Simulation summary

CdI2-type NiO2, [1-100], [0001] shear strain component = +3.6%; HSE06+D3; calculated smallest valence-to-conduction band gap at the same k-point: 2.832 eV; energy difference ΔE with respect to the unstrained lattice: 0.205 meV atom⁻¹; τ_shear: 0.170 GPa
L12 MnPt3 (Pm-3m, no. 221); LDA (remark: without LO-TO splitting); highest optical phonon frequency at Γ: 212 cm⁻¹
GaRhRuZr (F-43m, no. 216); HSE06; formation energy from the elements: -1.03 eV atom⁻¹
CaHfSb2 (R3m, no. 160); PBEsol; incompressibility: 60 GPa
In4N5Y (I-4m2, no. 119); PBEsol; second-order elastic constant C33: 158.9 GPa; second-order elastic constant C44: 55.76 GPa; Voigt-Reuss-Hill Poisson ratio ν_VRH: 0.353; longitudinal sound velocity vl (polycrystalline): 5.389 km s⁻¹; transverse elastic wave velocity in the polycrystal: 2.566 km s⁻¹; ΘD (elastic): 341.4 K
Hg5MgSe4Te2 (P3m1, no. 156), -2% isotropic strain within the (0001) plane; PET-MAD-S 1.6 (machine-learned potential); mean atomic volume: 30.4 Å3/atom
In3Al5P6Bi2 (R3m); PET-MAD-S 1.6 (machine-learned potential); incompressibility: 63 GPa
Ca4AsSeSCl (I-4m2), +1% uniaxial strain along [100]; PBEsol (remark: without LO-TO splitting); highest optical phonon frequency at Γ: 227 cm⁻¹
Co3SiTa8 (P422, no. 89); r2SCAN; mean atomic volume: 15.5 Å3/atom
GeSn (P-6m2, no. 187); PET-OMat-S (machine-learned potential); lattice thermal conductivity at 300 K, averaged over x, y and z: 6.353 W/(m·K); phonon thermal conductivity perpendicular to the c-axis at 300 K: 7.374 W/(m·K); lattice thermal conductivity κL along c at 300 K: 4.313 W/(m·K); average lattice thermal conductivity of the isotopically pure crystal at 300 K: 6.649 W/(m·K)
At2BaCdH2O2 (Cm, no. 8); r2SCAN+rVV10; hole conductivity effective mass (directional harmonic mean): 1.163 m_0
S2Se2SnZr (Cm, no. 8); LDA (remark: doubtful: it includes the strain energy of another functional's geometry); formation energy from the elements: -0.89 eV atom⁻¹
Cs2NaAsBr2Cl4 (I4/mmm); PBEsol; largest normal-mode wavenumber at the simulation cell's Brillouin-zone center: 259.6 cm⁻¹
C2MoW (P-1, no. 2); HSE06; mean atomic volume: 11.0 Å3/atom
Au2MgMnN2Ni4 (I4/mmm, no. 139); optPBE-vdW (remark: not the ground state); total magnetic moment per atom: 0.35 μB/atom
AlNi6Zr (P4/mmm, no. 123); WC; electronic density of states near the Fermi level (within about 0.2 eV): 0.753 states/eV per atom
C2CuN3 (Cmcm, no. 63); DSH; calculated band-gap energy: 5.41 eV
Al4As3BBi2 (R3m, no. 160); r2SCAN+D3(BJ)-ATM; formation energy from the elements: 0.01 eV atom⁻¹
PbTe (P6_3/mmc, no. 194), -2.4% isotropic strain within the (11-20) plane; rev-vdW-DF2; mean atomic volume: 35.9 Å3/atom; vs measured: unstrained PbTe (Fm-3m): volume = 29.18 Å³/atom (diffraction)
Al3NP2 (Imm2, no. 44); r2SCAN; mean atomic volume: 16.5 Å3/atom
Co4Ge3SiV4 (P-43m, no. 215); revM11; calculated band-gap energy: 5.80 eV
Cd3S3TeZn (P3m1, no. 156), -3% isotropic strain within the (0001) plane; r2SCAN; energy difference ΔE with respect to the unstrained lattice: 13.63 meV atom⁻¹; average in-plane normal stress (+ tensile, − compressive): -2.833 GPa
GeSi6Sn (Pmm2, no. 25), [010], [001] shear strain component = +1.5%; GLLB-SC; calculated smallest valence-to-conduction band gap at the same k-point: 0.620 eV
CaMgIn (P4/nmm), at 2 GPa; PBEsol; softest optical mode frequency at q = 0 (negative if unstable): 73.67 cm⁻¹